Within GGA-PBEsol, Bi2Lu3P in P-3m1 (biaxial ε∥ = -1.5%, (0001) plane) is found to have a density of states within about 0.2 eV of the Fermi energy of 0.271 states/eV per atom, a strain energy per atom of 3.731 meV per atom and a mean in-plane normal stress in the tension-positive convention of -1.498 GPa.
Within LDA, ordered Si0.3Ge0.7 in I-4m2 is found to have a CBM effective mass of 0.29 m_0.
YGaN2 in P3m1 was studied in GGA-PBEsol, where its K0 equals 133 GPa.
Within GGA-PBEsol, Nb17O47 in P2/m is found to have a ρ_calc of 4.201 g/cm^3, a ⟨dNN⟩ of 1.931 angstrom, an a-axis length of 12.57 angstrom, a b-axis length of 3.894 angstrom, a unit-cell edge length c of 19.28 angstrom and a conventional unit-cell parameter β of 102.5 degrees.
Within PET-OMAD-S (machine-learned potential), CoPO in P213 is found to have a K0 of 193 GPa.
Hf3ZrP4 in P3m1 was studied in PET-OMAD-S (machine-learned potential) (remark: without LO-TO splitting), where its top zone-centre optical mode equals 388 cm-1.
Within LDA (VWN), Zr2Pt3Pd3 in Pmmm is found to have a density of states within about 0.2 eV of the Fermi energy of 0.192 states/eV per atom.
InSnO3 in P-31m was studied in r²SCAN, where its volume per atom equals 17 Å3/atom.
Within GGA-PBEsol, CsKLiSb in P21/m (remark: doubtful) is found to have a static dielectric constant κ of 13.
Within MACE-MPA-0 (machine-learned potential), BaBiSe3 in P-1 (remark: without LO-TO splitting) is found to have a top zone-centre optical mode of 168 cm-1.
B8NbV7 in C2 (biaxial ε∥ = +3%, (001) plane) was studied in HSE06, where its calculated band gap Eg equals 0.0 eV.
Within rev-vdW-DF2, MoS2Se2V in R3m ((0001) biaxial strain, ε∥ = -2.4%, ε⊥ = 0) is found to have a density of states within about 0.2 eV of the Fermi energy of 0.320 states/eV per atom, a spin polarization ratio near the Fermi energy of -19.27 %, a maximum local spin moment of 0.640 μ_B, a strain energy per atom of 16.14 meV per atom and a mean in-plane normal stress in the tension-positive convention of -5.863 GPa.
Within PET-OMat-S (machine-learned potential), CoPt6Sn in P4/mmm is found to have a K0 of 201 GPa.
SrCa2In2As4 in P1 (P1 order) was studied in r²SCAN (remark: doubtful: it includes the strain energy of another functional's geometry), where its formation energy from the elements equals -1.0 eV atom⁻¹.
BSbSe in R-3m (biaxial ε∥ = +4.5%, (0001) plane) was studied in HSE06, where its density of states within about 0.2 eV of the Fermi energy equals 0.116 states/eV per atom.
CoIr2W in Ama2 was studied in GGA-PBEsol, where its density of states within about 0.2 eV of the Fermi energy equals 0.720 states/eV per atom, its Voigt–Reuss–Hill shear modulus equals 183.9 GPa, its isotropic Young's modulus in the Voigt–Reuss–Hill (VRH) scheme equals 471.3 GPa, its Poisson's ratio νH in the Hill approximation equals 0.281, its aggregate compressional wave velocity VP equals 5.575 km s⁻¹ and its isotropic aggregate VS equals 3.077 km s⁻¹.
Within rVV10, Si2HCl5 in P21/c is found to have a lowest zone-centre optic mode frequency (negative when imaginary) of 20.52 cm-1.
Cu2NaS4Sb in I-42m (lattice fixed to that of AgCu2SbS4) was studied in HSE06, where its calculated band gap Eg equals 1.3 eV.
Within WC, GaLuO3 in P63/mmc (remark: doubtful: it includes the strain energy of another functional's geometry) is found to have an energy relative to the C2/m phase of -112.8 meV per atom.
Within PET-OMAD-S (machine-learned potential), MoPd3Se6Te2 in P1 is found to have a lowest zone-centre optic mode frequency (negative when imaginary) of 52.62 cm-1.
When unstrained La2LiO6Ru (P21/c) is measured, the ordered moment is 2.2 μB (powder, for Ru, neutron diffraction). La2LiO6Ru in P21/c (+2% axial strain along [100] at fixed cross-section) was studied in r²SCAN, where its maximum local spin moment equals 2.025 μ_B, its strain energy per atom equals 2.771 meV per atom and its σ_uniaxial (tensile > 0) equals 4.029 GPa.
As measured, C10H20MgO12 (P-1) at ambient pressure has a volume of 8.84 Å³/atom (296 K, diffraction). Within PET-OMat-S+D3(BJ) (machine-learned potential), C10H20MgO12 in P-1 (under 1.5 GPa pressure) is found to have a volume per atom of 8 Å3/atom.
In the lab, unstrained CoFe2Ge (F-43m) shows a saturation moment per atom of 1.35 μB (polycrystal, 5 K, SQUID magnetometry at 5 T). Within MS-B86bl, CoFe2Ge in F-43m ((110) biaxial strain, ε∥ = +2%, ε⊥ = 0) is found to have a total magnetic moment per atom of 1.3 μB per atom.
Within PET-OMat-S (machine-learned potential), Ni2O6ScTa in R3 is found to have a second-order elastic constant C44 of 78.05 GPa, a Poisson's ratio νH in the Hill approximation of 0.308, an aggregate compressional wave velocity VP of 6.461 km s⁻¹, an isotropic aggregate VS of 3.400 km s⁻¹ and a Debye temperature (elastic) of 506.7 K.
Within HSE06, Br5ClHfRb2 in I4mm is found to have a calculated direct gap Eg,dir of 4.429 eV.
Mn3RuTi4 in Pmmm (biaxial ε∥ = -0.8%, (001) plane) was studied in GGA-PBEsol, where its a-axis length equals 2.950 angstrom, its b-axis length equals 4.183 angstrom, its unit-cell edge length c equals 8.438 angstrom, its ρ_calc equals 7.293 g/cm^3, its ⟨dNN⟩ equals 2.543 angstrom and its d_min(Ru–first shell) equals 2.560 angstrom.
LiS2Sm in Fd-3m was studied in HSE06 (remark: doubtful: it includes the strain energy of another functional's geometry), where its energy relative to the ordered R-3m structure equals -252.6 meV per atom.
Au3Cu3Pt2 in P2/m (53% unlike-species pairs, P2/m ordering) was studied in LDA (remark: doubtful: it includes the strain energy of another functional's geometry), where its energy relative to the P2/m ordering with 67% unlike pairs equals 57.53 meV per atom.
Within PET-MAD-S 1.6 (machine-learned potential), Y4Pb5Ge in C2/m is found to have a formation energy from the elements of -0.6 eV atom⁻¹.
ordered In2.5Ga0.5AlNP3 in Cm (under uniaxial strain of -2% in the [001] direction) was studied in r²SCAN, where its a-axis length equals 25.68 angstrom, its b-axis length equals 3.927 angstrom, its unit-cell edge length c equals 6.629 angstrom, its ρ_calc equals 4.542 g/cm^3, its ⟨dNN⟩ equals 2.286 angstrom and its d_min(In–first shell) equals 2.167 angstrom.
Within r²SCAN, RuCuO3 in R-3 (on the lattice of FeCuO3) (remark: doubtful: a missing or small moment may come from starting with too little spin, or none) is found to have a density of states within about 0.2 eV of the Fermi energy of 0.598 states/eV per atom.
AlNb6Sb in Pm-3 was studied in mBEEF, where its density of states within about 0.2 eV of the Fermi energy equals 1.317 states/eV per atom.